hexagonal K₂YF₆ in P-62m / r2SCAN / volume per atom 14.9 Å3/atom
orthorhombic C₅H₅CuN₃O₅ in Pnma / r2SCAN+rVV10 / volume per atom 9.9 Å3/atom; vs lab value: volume = 10.20 Å³/atom (173 K, diffraction)
monoclinic K₃Sr₂BiO₆ in C2/m / r2SCAN / volume per atom 17.3 Å3/atom
orthorhombic CaPd₅In₇ in Imm2 / r2SCAN / volume per atom 19.9 Å3/atom
Hf2Ni3Al5 in Cmc21 / r2SCAN / volume per atom 14.8 Å3/atom
monoclinic NaLaSn₂Se₄ in P2/m / r2SCAN+rVV10 / volume per atom 27.6 Å3/atom
monoclinic Ca₂(BO₃)Cl in P2₁/c / r2SCAN / volume per atom 14.9 Å3/atom; vs lab value: volume = 14.96 Å³/atom (diffraction)
monoclinic Ag₂ScO₄ in C2/c / r2SCAN / volume per atom 11.6 Å3/atom
orthorhombic Rh₂TaIn in Pmmm / r2SCAN / volume per atom 16.2 Å3/atom
monoclinic lithium iron(III) phosphate / r2SCAN+U / volume per atom 11.1 Å3/atom; vs lab value: Li3Fe2(PO4)3 (R-3): volume = 11.21 Å³/atom (diffraction)
monoclinic RbCuIrBr₆ in C2 / r2SCAN+rVV10 / volume per atom 31.4 Å3/atom
tetragonal Rh₂PdInB in P4/mmm / r2SCAN / volume per atom 14.1 Å3/atom
triclinic Ni₄RhCu₇ in P-1 / r2SCAN / volume per atom 11.3 Å3/atom
monoclinic FrIn(SO₄)₂ in C2/m / r2SCAN / volume per atom 16.7 Å3/atom
tetragonal BiCoSbO₆ in P4₂nm / r2SCAN+U / volume per atom 12.0 Å3/atom
Zr3Co8In in P3m1 / r2SCAN / volume per atom 13.9 Å3/atom